DFT results

crystal; space group; case; method; remark; result; expt.
ordered LiTa₀.₅Nb₀.₅O₃; #148; -2.4% strain applied along the [0001] axis; DFT (PBEsol); -; "lowest optical phonon at the zone centre (negative if imaginary) -94.46 cm⁻¹; mean electronic relative permittivity 5.908; long-wavelength refractive index (mean over directions) 2.431; birefringence (extraordinary less ordinary index) 0.071"; -
BiAgK₂; #63; +0.75% strain applied along the [100] axis; DFT (PBE); -; mean electron mass 0.16 electron masses; -
Pd₄LaCaGe₄; #12; -; PET-OMat-S (machine-learned potential); -; energy of formation -0.78 eV per atom; -
TiOCl; -; sheet, -2.4% biaxial strain in its plane; DFT-LDA; -; "density of states within about 0.2 eV of the Fermi level 0.445 states/eV per atom; energy relative to the unstrained cell 12.32 meV/atom; mean in-plane stress, positive in tension -4.176 N/m"; -
zinc-blende GaAs; -; -; DFT (PBE); -; energy of formation -0.35 eV per atom; formation enthalpy -71 kJ/mol (298 K)
Sn2Ge5Si5; P1; -; r2SCAN meta-GGA; -; "lattice constant a 4.041 Å; lattice constant b 8.111 Å; lattice constant c 9.044 Å; density 4.380 g/cm³; mean distance to the nearest neighbour 2.444 Å; shortest distance from Ge to its first shell of neighbours 2.402 Å"; -
ordered In₀.₅Sc₀.₅N; #156; -; PET-OMAD-S (machine-learned potential); -; lowest optical phonon at the zone centre (negative if imaginary) 114.9 cm⁻¹; -
InAlO3; -; sheet, on the lattice of GaAlO3; DFT (PBEsol); without LO-TO splitting; top optical phonon 675 cm⁻¹; -
VNbO₄; #65; (001) in-plane biaxial strain of +1.5%; MACE-MPA-0 (machine-learned potential); not the ground state; "energy relative to the unstrained cell 4.008 meV/atom; mean in-plane stress, positive in tension 3.650 GPa"; -
ZnS; #156; -; Stillinger-Weber (force field); -; volume 19.7 Å³ per atom; ZnS (4-layer polytype, P63mc): volume 19.81 Å³/atom (diffraction)
NaNbO2S; P4/mmm; -; DFT (PBEsol); doubtful; hole mass (harmonic mean over directions) 0.410 m_e; -
SnTiBa₂O₆; #123; (001) in-plane biaxial strain of +2%; r2SCAN meta-GGA; -; volume 13.8 Å³ per atom; -